First-principles data

With an estimate of Ce³⁺'s light (PBEsol ΔSCF and a learned potential's force constants, scaled to measurement), we obtain for SrAl₂Se₄ [Cccm, No. 66] an estimated energy of Ce³⁺'s 5d-4f emission of 3.07 eV.